First-principles data

Be2Zn3S2Se3 [R3m] by r2SCAN+rVV10 -> volume 19 Å³ per atom
CsNaPH [P3m1] by DFT (LDA) -> volume 25 Å³ per atom
kawazulite (Bi2Te2Se) by PET-MAD-S 1.6+D3(BJ) (machine-learned potential) -> volume 33 Å³ per atom
SrOs2O6 [P-31m], +1.5% biaxial strain in the (0001) plane by SevenNet-l3i5 (machine-learned potential) -> volume 15 Å³ per atom
wurtzite zinc sulfide [P6_3mc] by DFT (r2SCAN) -> volume 20 Å³ per atom [expt.: volume = 19.81 Å³/atom (diffraction)]
ordered TiTe2.5S0.5 [Pm] by DFT (LDA) -> volume 24 Å³ per atom
InGaZnO4 (IGZO) [R3m], -1% biaxial strain in the (0001) plane by DFT (r2SCAN) -> volume 12 Å³ per atom
HfSn2O6 [P-31m], -1.2% uniaxial strain along [0001] by PET-MAD-S 1.6+D3(BJ) (machine-learned potential) -> volume 12 Å³ per atom